Computed values

formula	space group	case	functional	remark	highest phonon wavenumber at q = 0 (without LO–TO splitting) [cm⁻¹]	lab value
L10 TiGa	-	+2.4% isotropic strain within the (001) plane	PBEsol	without LO-TO splitting	267	-
Hg2SeTe	P-4m2	-	LDA	without LO-TO splitting	159	-
LiBr2F	P4/mmm	-	PBEsol	without LO-TO splitting	289	-
W2MoO9	Cmmm	-	PET-MAD-S 1.6 (machine-learned potential)	without LO-TO splitting	928	-
CrNiO2	P3m1	-	SevenNet-0 (machine-learned potential)	without LO-TO splitting	465	-
alpha-germanium telluride	R3m	at 6 GPa	PBEsol	without LO-TO splitting	97	GeTe (R3m) at ambient pressure: highest zone-centre phonon = 123 cm⁻¹ (Raman)
HfTi2N3	P-3m1	-	PET-OMAD-S (machine-learned potential)	without LO-TO splitting	589	-
HfSeTe	P2/m	-2.4% [100] uniaxial strain	MACE-MPA-0+D3(BJ) (machine-learned potential)	without LO-TO splitting	189	-
TiNbRu2	P4/mmm	-	PBEsol	without LO-TO splitting	297	-
TlBiTe2	R-3m	-	PET-OMat-S (machine-learned potential)	without LO-TO splitting	108	-
Au2SrSnO4	P-3m1	-	MACE-MPA-0 (machine-learned potential)	without LO-TO splitting	612	-
ZrMoSe8	P422	-	SevenNet-l3i5 (machine-learned potential)	without LO-TO splitting	221	-